First-principles data

r2SCAN run on molybdenum technetium carbide MoTc2C2 (space group P-6m2) finished: average volume per atom = 10.9 Å³ per atom
r2SCAN+rVV10 run on yttrium scandium telluride YScTe6 (space group Amm2) finished: bulk modulus B0 = 47 GPa
r2SCAN run on FeSi (iron monosilicide) (space group Pm-3m) finished: shear modulus μ = 139 GPa, elastic modulus (E) = 355 GPa; vs experimental value: FeSi (P213): shear modulus 116.5 GPa (ultrasonic interferometry with synchrotron X-rays), Young's modulus 310 GPa
r2SCAN+rVV10 run on copper antimonide CuSb2 (space group Fm-3m), (111) surface finished: E_surf = 0.58 J m⁻²
r2SCAN+rVV10, harmonic run on CaSO4 (space group I-42m) finished: min ω_opt(Γ) (r2SCAN, < 0 if imaginary) = 169 cm⁻¹, highest Γ-point phonon frequency without LO-TO splitting (r2SCAN) = 1105 cm⁻¹, lowest r2SCAN vibrational frequency among modes that double the unit cell (negative for an imaginary mode) = 75 cm⁻¹, r2SCAN most negative phonon frequency (0 if no imaginary modes) = 0 cm⁻¹, highest phonon frequency calculated with r2SCAN = 1201 cm⁻¹, r2SCAN phonon frequency averaged over all modes = 493 cm⁻¹; vs experimental value: CaSO4 (Cmcm): highest zone-centre phonon 1160 cm⁻¹ (Raman)
HSE06 run on Pb3BiNiNb3O13 (space group Pc) finished: calculated bandgap = 1.97 eV
HSE06 run on barium osmium oxide Ba2OsO6 (space group Fm-3m) finished: calculated bandgap = 2.24 eV
phonons at Γ and the response to a field (r2SCAN) run on cadmium metagermanate perovskite (space group Pnma), temperature: 300, bands: hse06, carriers: electrons, doping: 19 finished: εs (AMSET input) = 19.4, ħω_po = 67 meV
Boltzmann equation in r2SCAN, with Si's mass set to 72.6 run on AgGaSi2P4 (space group I-4), temperature: 300, grain: 50, mass of: Si, mass: 72.6 finished: directionally averaged κL at 300 K from the r2SCAN phonon BTE with one element's mass altered = 20.29 W/m-K, lattice thermal conductivity along the most conductive direction at 300 K (BTE, r2SCAN, atomic mass of one element changed) = 20.79 W/m-K, κ_lat along the lowest-conductivity axis (T = 300 K, BTE, r²SCAN, mass of one atomic species changed) = 19.29 W/m-K, lattice thermal conductivity anisotropy κ_max/κ_min at 300 K with one element's mass changed (BTE, r2SCAN) = 1.08, orientationally averaged lattice thermal conductivity κl at 300 K with monoisotopic elements and mass substitution on one species (Peierls–Boltzmann equation, r2SCAN) = 20.70 W/m-K, average phonon linewidth-to-frequency ratio at 300 K from the r2SCAN Boltzmann transport equation with the mass of one element modified = 0.63 %
r2SCAN+rVV10 run on Zr10Ir9AuGe2Sb8 (space group Cm) finished: D_calc = 10.57 g cm⁻³, ΔE vs. competing phases = 16 meV per atom, crystal binding energy relative to isolated atoms = 6.44 eV per atom
r2SCAN, quasi-harmonic to first order run on rhombohedral lanthanum oxide fluoride finished: r²SCAN linear thermal expansion coefficient αc at 300 K = 15.0 ×10⁻⁶ K⁻¹
r2SCAN run on V4C3 (space group R-3m) finished: formation energy per atom = -0.58 eV per atom
r2SCAN run on tungsten rhenium carbide WRe2C (space group P3m1) finished: 58.4 nm reflectivity calculated with time-dependent DFT = 44.5 %, 30.4 nm reflectivity calculated with time-dependent DFT = 0.44 %, TDDFT absorption depth at 58.4 nm = 4.5 nm, TDDFT absorption depth at 30.4 nm = 22.6 nm
r2SCAN run on Cs2Sr2SbAsO6 (space group P3) finished: shear modulus μ = 19 GPa, elastic modulus (E) = 47 GPa
r2SCAN+U run on zircon-type ScVO4 (space group I41/amd) finished: shear modulus μ = 47 GPa, elastic modulus (E) = 129 GPa
r2SCAN run on Ta4CN3 (space group Pm-3m) finished: average volume per atom = 10.7 Å³ per atom